Simulation summary

PBE run on wurtzite magnesium telluride (11-20) surface, 9.2 Å thick film finished: EA = 3.24 eV
LDA run on VMoN2 [P-6m2, #187] (remark: doubtful: it includes the strain energy of another functional's geometry) finished: ΔE_f = -1.28 eV per atom
HSE06@PBE run on magnesium metagermanate (MgGeO3) [R32, #155] finished: calculated maximum bandgap in the neighbourhood of the Fermi energy = 4.457 eV, calculated ε(lowest unoccupied) − ε(highest occupied) = 4.457 eV; vs expt.: MgGeO3 (Pbca): optical gap 5.68 eV (polycrystal, 295 K, diffuse reflectance)
PET-OMat-S (machine-learned potential) run on Zr4CN3 (0 1 0) surface [C2/m, #12], 8.1 Å thick film finished: surface energy = 2.50 J/m^2
rSCAN run on ordered Cd0.8Zn0.2S0.6Se0.4 [Cm, #8] finished: calculated maximum bandgap in the neighbourhood of the Fermi energy = 0.999 eV, calculated ε(lowest unoccupied) − ε(highest occupied) = 0.999 eV
PBEsol run on PbSi5C6 [Pm, #6], neutral Si on the C site (site 3 of 6), pure-element reservoirs, 24-atom supercell finished: energy of formation = 3.69 eV
LDA run on GeSi11 [P3m1], neutral Ge vacancy, 48-atom cell, Si-rich finished: energy of formation = 3.42 eV
PBE run on BaRhAgAs2 (1 0 0) surface [I-4m2, #119], 8.9 Å thick film finished: density of states N(E) averaged over approximately E_F ± 0.2 eV = 0.489 states/eV per atom
PBEsol run on WMo2CrN4 [P-3m1, #164], Cr-site In, 1-in-4 replacement finished: density of states N(E) averaged over approximately E_F ± 0.4 eV = 0.455 states/eV per atom
HSE06@PBE run on Hf2SSe3 [C2/m], sheet, 1 layer finished: EA = 4.69 eV
PW91 run on indium phosphide (InP), (110)-cut slab, t ≈ 10 Å, outermost In atoms replaced with Ga (remark: doubtful) finished: density of states N(E) averaged over approximately E_F ± 0.2 eV = 0.526 states/eV per atom
LDA run on fluorite-type lanthanum dihydride (1 1 0) surface, 9.9 Å thick film finished: WF = 2.12 eV
PBE+D3(BJ) run on ordered InSe0.5S0.5 [R3m, #160], nanosheet, N = 4 layers (remark: doubtful) finished: valence band maximum below the vacuum level = 5.92 eV
r²SCAN+D3(BJ) run on LiAlSi (0 0 1) surface [P4/nmm, #129], 6.6 Å thick film finished: valence band maximum below the vacuum level = 3.19 eV
PBEsol run on Zn2PBr [R3m, #160], neutral vacancy on the Br sublattice, supercell size: 28 atoms (remark: doubtful: the moment doesn't fit the electron count, so bands are partly filled on this k-mesh) finished: cell spin magnetic moment = 0.505 Bohr magnetons, largest on-site spin moment = 0.032 Bohr magnetons
PBEsol run on bcc potassium (0 0 1) surface, 10.4 Å thick film finished: WF = 2.29 eV; vs expt.: K (Im-3m): work function 2.3 eV
r2SCAN run on HfZr2S6 (0001) surface [P-3m1, #164], 8.7 Å thick film finished: valence band maximum below the vacuum level = 5.69 eV
PBEsol run on ordered Na0.25Li0.75NbN2 [R-3m, #166] finished: crystal density = 5.125 g cm⁻³, mean nearest-neighbour (NN) spacing = 2.145 Å, a = 6.160 Å, length of lattice vector c = 15.61 Å, mean interatomic distance between sodium and its 6 nearest neighbouring atoms = 2.338 Å, mean interatomic distance between lithium and its 6 nearest neighbouring atoms = 2.323 Å
PBE0@PBE run on ordered Ge0.5Si0.5O2 [Cmmm, #65], neutral Ge on the Si site, -1.5% biaxial strain in the (001) plane ({001} in the parent tetragonal cell), 24-atom supercell finished: calculated maximum bandgap in the neighbourhood of the Fermi energy = 5.844 eV, calculated ε(lowest unoccupied) − ε(highest occupied) = 5.844 eV
PBE run on alpha-tin [Fd-3m, #227] (remark: doubtful) finished: density of states N(E) averaged over approximately E_F ± 0.2 eV = 0.058 states/eV per atom
PBE run on AgHf2Sb3 [P-4m2, #115], Hf-site Y, 1-in-8 replacement (remark: doubtful: it includes the strain energy of another functional's geometry) finished: substitution energy E_sub = -0.86 eV
HSE06@PBE run on palladium thiophosphate (Pd3P2S8) [P-3m1, #164], P-site As, 1-in-4 replacement finished: calculated maximum bandgap in the neighbourhood of the Fermi energy = 2.526 eV, calculated ε(lowest unoccupied) − ε(highest occupied) = 2.526 eV; vs expt.: undoped Pd3P2S8 (P-3m1): band gap 2.12 eV
MEAM (force field) run on Fe3Co2Ni [Cmmm, #65] (remark: doubtful: it relaxed to a cell whose proportions differ from the given one's by over 8%) finished: incompressibility = 204 GPa
r2SCAN run on zinc blende aluminum phosphide [F-43m, #216], neutral interstitial Li atom, supercell of 54 atoms, under phosphorus-rich conditions finished: energy of formation = 0.34 eV